First-principles data

According to HSE12, PuNTe (P4/nmm) (ε_biax = +2% in the (001) plane) has a calculated energy gap of 0.00 eV. At the vdW-DF3-opt1 level, Ru3CoAl4 (I4/mmm) (+0.5% biaxial strain in the (110) plane) shows a calculated energy gap of 0.00 eV. At the PBEsol+DMFT level, La4CuO7 (C2/m) (-0.8% uniaxial strain parallel to [100]) shows a calculated energy gap of 0.00 eV. According to HSE06+D3, C2H6Hg (P21/c) (at a pressure of 0.5 GPa) has a calculated energy gap of 5.33 eV. At the HSEsol level, Zn3CdHgSeTe4 (Pm) (-1.5% uniaxial strain parallel to [010]) shows a calculated energy gap of 0.64 eV. At the optB88-vdW level, Sr6Pt2Au (P-31m) (+2.4% (0001) biaxial strain, out-of-plane dimension fixed) shows a calculated energy gap of 0.00 eV. According to HSE, Mg4PdHg2 (R-3m) (using the Mg4PdZn2 cell parameters) has a calculated energy gap of 0.00 eV. At the HSE03 level, AuGe4 (Ccce) shows a calculated energy gap of 0.00 eV. At the SCAN level, CaTaNO2 (P4mm) shows a calculated energy gap of 2.55 eV. When CaTaNO2 (perovskite, Pnma) is measured, the band gap is 2.4 eV. According to HSE, TaTi2Mo13 (P4/mmm) has a calculated energy gap of 0.00 eV. According to r²SCAN+rVV10, Nb2SnReSe8 (Cm) ([010] axis strained by +2.25%, remaining dimensions unchanged) has a calculated energy gap of 0.00 eV. At the HSE level, MgZnSSe (R3m) shows a calculated energy gap of 2.73 eV. At the PBEsol+D3 level, MgZn6S6Se (R3m) (ε_biax = +1% in the (0001) plane) shows a calculated energy gap of 1.75 eV. At the HSE level, Ga2AlN3 (P3m1) (ε_biax = +1% in the (0001) plane) shows a calculated energy gap of 3.75 eV. Measurements on Ga2AlN3 (alloy, P63mc) find a band gap of 4.09 eV (film, photoluminescence peak). According to HSE, RhAgNiAl5 (P3m1) (at a pressure of 2 GPa) has a calculated energy gap of 0.00 eV. At the r²SCAN+D3(BJ) level, Cu2RhCl6 (R-3) shows a calculated energy gap of 0.00 eV. At the GGA-PBEsol level, TaIrNi2 (P4/mmm) (using the TaCoNi2 cell parameters) shows a calculated energy gap of 0.00 eV. According to GGA-PBEsol, Ba2Ca2Au4BiSb3 (Cm) has a calculated energy gap of 0.00 eV. According to GGA-PBEsol, La2CoIr3B4C2 (P42/mcm) has a calculated energy gap of 0.00 eV. According to LAK, ScMn2B6 (Immm) has a calculated energy gap of 0.00 eV. At the DFT-LDA level, Sn4GeSi3 (Amm2) shows a calculated energy gap of 0.00 eV. According to GGA-PBEsol, BaZnPb2 (I4/mmm) (+1.5% uniaxial strain parallel to [110]) has a calculated energy gap of 0.00 eV. At the sX-LDA level, HfSnVS6 (P312) shows a calculated energy gap of 0.00 eV. At the TPSS level, Ba2SrCaP2O (Cmcm) shows a calculated energy gap of 0.61 eV.